Within HSE06, K4MgZnSn2 (C2/m) is found to have a calculated band gap of 0.53 eV.
Within r²SCAN+rVV10, trigonal potassium hafnium telluride (KHf3Te6) (#162) is found to have a shear modulus of 14 GPa and a Young's modulus of 34 GPa.
Within r2SCAN, orthorhombic lanthanum manganese germanide (La2MnGe6) (#38) is found to have a volume of 22.2 Å³/atom.
Within r²SCAN+rVV10, tetragonal potassium copper telluride (KCuTe) (#129) is found to have a density of 4.82 g/cm³ and a cohesive energy of 3.14 eV/atom.
Within r2SCAN, tetragonal Sr2CuO2Cl2 (#139) is found to have a volume of 17.7 Å³/atom. When Sr2CuO2Cl2 (I4/mmm) is measured, the volume is 17.63 Å³/atom (diffraction).
monoclinic TiICl2 (#12) was studied in r²SCAN+U (remark: the magnetic order is undecided), where its net moment equals 0.25 μB/atom.
monoclinic NdMnCoSiC (#12) was studied in r2SCAN, where its energy of formation equals -0.45 eV/atom.
hexagonal Ca-Zn-Pb compound Ca5ZnPb3 (#193) was studied in r2SCAN, where its density equals 5.51 g/cm³, its energy above competing phases equals 53 meV/atom, its cohesive energy equals 2.85 eV/atom and its states at Fermi level equals 0.73 per eV per atom.
Within r2SCAN, RhSbSe2S (Pnma) is found to have an energy of formation of -0.45 eV/atom.
Within HSE06, MgZnPo2 (P-4m2) is found to have a calculated band gap of 1.05 eV.
Within r2SCAN, monoclinic Mo-Ni compound MoNi (#11) is found to have a density of 9.97 g/cm³, an energy above competing phases of 41 meV/atom, a cohesive energy of 5.14 eV/atom and a states at Fermi level of 0.89 per eV per atom.
Within r2SCAN, tetragonal zinc beryllium nitride (ZnBe2N2) (#139) is found to have a density of 3.68 g/cm³ and a cohesive energy of 4.53 eV/atom.